DFT results

At the PBEsol level, cubic ZnRh [No. 221] shows a mean atomic volume of 13.1 A^3/atom.

In experiments on unstrained Li2O (Fm-3m), the volume is 8.22 Å³/atom (diffraction). According to AM05, antifluorite Li2O ((110) plane strained biaxially by +2.4%) has a mean atomic volume of 8.5 A^3/atom.

At the GAM level, monoclinic Ti2CdC [No. 8] shows a mean atomic volume of 15.2 A^3/atom.

As measured, GaAs (F-43m) has a volume of 22.59 Å³/atom (diffraction). At the PBEsol level, monoclinic GaAs [No. 12] shows a mean atomic volume of 23.0 A^3/atom.

At the PET-OMAD-S (machine-learned potential) level, monoclinic Pb4MgS4Se [No. 12] shows a mean atomic volume of 24.6 A^3/atom.

At the HISS level, trigonal PbSi2CGe2 [No. 156] ((11-20) plane strained biaxially by +3%) shows a mean atomic volume of 20.8 A^3/atom.

At the WC level, tetragonal AgRh2Y3 [No. 123] shows a mean atomic volume of 20.6 A^3/atom.

At the PBEsol level, monoclinic AgBSe2 [No. 9] (at 2 GPa) shows a mean atomic volume of 20.1 A^3/atom.

At the MS-PBEl level, tetragonal ZnNb2 [No. 139] shows a mean atomic volume of 16.6 A^3/atom.

At the LDA level, trigonal Al2Mg2S3Te2 [No. 164] shows a mean atomic volume of 23.2 A^3/atom.

According to MACE-MPA-0+D3(BJ) (machine-learned potential), orthorhombic Ga3NP2 [No. 44] ((001) plane strained biaxially by +0.8%) has a mean atomic volume of 16.9 A^3/atom.

According to PET-OMAD-S (machine-learned potential), tetragonal LiTi2Sb3 [No. 115] has a mean atomic volume of 19.6 A^3/atom.

According to HSE06, orthorhombic PtSiGe [No. 31] has a mean atomic volume of 16.6 A^3/atom.

At the PBEsol level, tetragonal PtRh2Nb3 [No. 123] shows a mean atomic volume of 15.5 A^3/atom.

At the LDA level, stannite-type ZnCu2SiTe4 shows a mean atomic volume of 25.7 A^3/atom.

At the HISS level, monoclinic SnPb3Te4 [No. 12] shows a mean atomic volume of 33.7 A^3/atom.

At the PET-MAD-S 1.6 (machine-learned potential) level, RbZnSb [P63/mmc] shows a mean atomic volume of 33.4 A^3/atom.

According to PBEsol, trigonal AlBNP [No. 156] (at 20 GPa) has a mean atomic volume of 10.4 A^3/atom.

According to LDA, orthorhombic CuMgCsSe2 [No. 67] has a mean atomic volume of 26.4 A^3/atom.

According to LDA, CuAgHgSnS4 [I-4] has a mean atomic volume of 21.7 A^3/atom.

According to r2SCAN, tetragonal AuCs2Cl [No. 123] has a mean atomic volume of 37.4 A^3/atom.

According to r2SCAN+rVV10, monoclinic Cd2IrSr [No. 8] has a mean atomic volume of 25.1 A^3/atom.

At the r2SCAN level, rhombohedral Mo4Hf [No. 166] shows a mean atomic volume of 16.5 A^3/atom.

According to PBEsol, Si3GeSn2 [I-4m2] (+1% biaxial strain in the (001) plane) has a mean atomic volume of 25.2 A^3/atom.